Calculated properties

Formula, Symmetry, System, experiment, Theory, Volume per atom [Å³/atom]
cubic cesium antimonide, -, +2.4% isotropic strain within the (110) plane, -, PET-OMAD-S (machine-learned potential), 47.3
Be3Sn, #187, -, -, PET-OMAD-S (machine-learned potential), 14.0
OsPAs, #31, at a pressure of 2 GPa, -, MACE-MPA-0 (machine-learned potential), 15.8
MgCd3Hg3Te7, #160, +2% isotropic strain within the (0001) plane, -, PBEsol, 35.1
Ga5NP3As, #8, -, -, PBE, 19.3
TaSiC2, #156, +2.4% isotropic strain within the (0001) plane, -, PET-OMat-S (machine-learned potential), 12.8
Cu3S4, #227, -, -, PBEsol, 15.9
SrFeCrF7, #15, -, -, PBE+U, 13.2
ScInN2, #12, -0.8% isotropic strain within the (001) plane, -, PET-MAD-S 1.6 (machine-learned potential), 11.8
niobium disulfide, #164, -, -, PBE+D3(BJ), 18.2
Pt3Ni5Ge2Si2, P3m1, -, -, PET-OMat-S (machine-learned potential), 13.4
nickel disilicide, #225, "ε_[110] = -0.75%, uniaxial", unstrained NiSi2 (Fm-3m): volume 13.17 Å³/atom (diffraction), PBEsol, 13.1